Experimentally, Ni (phase not stated) has a work function of 5.15 eV (thermionic). According to DFT-PBE, the (10-10) surface of hcp Ni (space group P63/mmc) (8.6 Å film) has a work function of 4.95 eV.
According to DFT-PBE, Ba4HfZrSn2O12 (space group I4/mmm) (remark: doubtful) has a hole effective mass (harmonic mean over directions) of 1.265 m₀.
According to SevenNet-0 (machine-learned potential), a neutral F interstitial in BaTiO3 (space group Amm2) (30-atom cell, from the pure elements) has a ΔE_f of 0.28 eV.
At the rev-vdW-DF2 level, the point defect Nb_Sn in zirconium tin telluride (ZrSnTe4) (space group P-3m1, no. 164) (on 1 of 4 sublattice sites) shows a D(E) averaged from about 0.4 eV below to about 0.4 eV above E_F of 0.488 states/eV per atom.
Measurements on HfSiO4 (amorphous) find a band gap of 6.0 eV. At the DFT-r2SCAN level, HfSiO4 (space group Cmmm) shows a calculated band gap of 2.42 eV.
According to revPBE+D3(BJ), 6R-PbI2 (space group R-3m) has an electron effective mass m* of 0.35 m₀.
At the PBE0@PBE level, the (100) surface of CsCNS (space group Pnma) (7.9 Å film) shows a calculated band gap of 5.80 eV.
According to TPSS, indium aluminum nitride (InAl5N6) (space group Pm, no. 6) has a volume of 11.3 Å³/atom.
At the DFT-HSE06 level, the (111) surface of vacancy-ordered double perovskite Rb2TiCl6 (space group Fm-3m) (17.7 Å film) shows an ionisation energy of 7.66 eV.
At the DFT-PBE level, the point defect Hg_Cu in stannite-type Cu2ZnGeSe4 (on 1 of 8 sublattice sites) shows a lattice parameter along the a axis of 5.730 Å, a lattice constant c of 11.40 Å, an average of the 4 shortest interatomic distances from the doping site of 2.669 Å and a ΔV/V (per-atom volumes) of 3.172 %.
When unstrained CoFe (ordered CsCl type, Pm-3m) is measured, the ordered moment is 3.05 μB (for Fe, approximate). According to DFT (LDA), intermetallic CoFe (space group P-3m1, no. 164) (+1.5% biaxial strain in the (0001) plane) (remark: not the ground state; doubtful: the run may have ended in a false, metastable or unconverged electronic or spin state) has a D(E) averaged from about 0.4 eV below to about 0.4 eV above E_F of 1.767 states/eV per atom and a maximum site-projected spin moment of 0.000 μB.
In the lab, SiO2 (P3221) shows a volume of 12.58 Å³/atom (298 K, diffraction). At the DFT-PBEsol level, low quartz (SiO2) shows a volume of 12.8 Å³/atom.
At the DFT-PBEsol level, the neutral point defect Cu_i in Cu (calculated in a cell of 27 atoms) shows a D(E) averaged from about 0.4 eV below to about 0.4 eV above E_F of 0.303 states/eV per atom.
At the DFT-PBE level, the point defect Cl_S (site 5 of 5) in Mg2Zn4S5Se (space group P3m1, no. 156) (on 1 of 15 sublattice sites) shows a lattice parameter along the a axis of 3.956 Å, a lattice constant c of 19.61 Å, an average of the 4 shortest interatomic distances from the doping site of 2.669 Å and a ΔV/V (per-atom volumes) of 2.177 %.
At the DFT-PBEsol level, the (0001) surface of strontium gallium nitride (Sr3GaN3) (space group P63/m, no. 176) (thickness t = 13.4 Å) shows an ionisation energy of 3.50 eV.
According to MACE-MPA-0 (machine-learned potential), TaNbC (space group P3m1) has a polycrystalline shear modulus in the Voigt-Reuss-Hill approximation of 105.0 GPa, a Young's modulus E in the Hill approximation of 277.4 GPa, a C11 of 438.6 GPa, a C12 of 166.0 GPa, a C13 of 166.8 GPa and a C33 of 458.4 GPa.